Simulation summary

| formula | symmetry | system | functional | remark | highest Γ-point phonon frequency [1/cm] | expt. |
|---|---|---|---|---|---|---|
| hexagonal Be1 Na1 Sb1 | #194 | ε$_{biax}$ = -2.4% in the (0001) plane | SevenNet-0+D3(BJ) (machine-learned potential) | without LO-TO splitting | 423 | - |
| Si | C2/m | - | modified Tersoff (force field) | without LO-TO splitting | 612 | Si (Fd-3m): highest zone-centre phonon = 520 cm⁻¹ (Raman scattering) |
| Ta2O5 | Cmmm | - | PBE | without LO-TO splitting | 833 | - |
| Ni2GeSi | P21 | - | PET-OMat-S (machine-learned potential) | without LO-TO splitting | 357 | - |
| cubic strontium stannate | - | external pressure of 5 GPa | RPBE | without LO-TO splitting | 680 | - |
| tetragonal Cu1 In2 Sn2 | #139 | - | PET-OMAD-S (machine-learned potential) | without LO-TO splitting | 121 | - |
| cadmium telluride | - | ε_[001] = -0.8%, uniaxial | r2SCAN | without LO-TO splitting | 137 | unstrained CdTe (F-43m): highest zone-centre phonon = 141 cm⁻¹ (Raman scattering) |
| rhombohedral Fe1 La1 O6 Sc2 | #155 | - | SevenNet-0 (machine-learned potential) | without LO-TO splitting | 664 | - |
| NiAs-type platinum monobismuthide | - | - | PET-OMat-S (machine-learned potential) | without LO-TO splitting | 155 | - |
| tetragonal ordered Ga$_{0.5}$Al$_{0.5}$Sb | #115 | +3% axial strain along [110] at fixed cross-section | LDA | without LO-TO splitting | 322 | - |
| TiS2 | P-3m1 | -1.2% biaxial strain in the (0001) plane | LDA | without LO-TO splitting | 403 | - |
| trigonal ordered ZnS$_{0.5}$Se$_{0.5}$ | #156 | ε$_{biax}$ = -3% in the (0001) plane | PBE | without LO-TO splitting | 295 | - |
| tetragonal LiYO$_{2}$ | - | - | PBEsol | without LO-TO splitting | 505 | - |
| cubic barium aluminum niobate | #225 | - | PBEsol | without LO-TO splitting | 749 | - |
| Sr3Ni2O5 | Immm | - | rigid-ion Morse (force field) | doubtful: it relaxed to a cell whose proportions differ from the given one's by over 8%; without LO-TO splitting | 587 | - |
| rhombohedral ordered NiSi$_{0.25}$Ge$_{0.75}$ | #146 | - | MACE-MPA-0 (machine-learned potential) | without LO-TO splitting | 320 | - |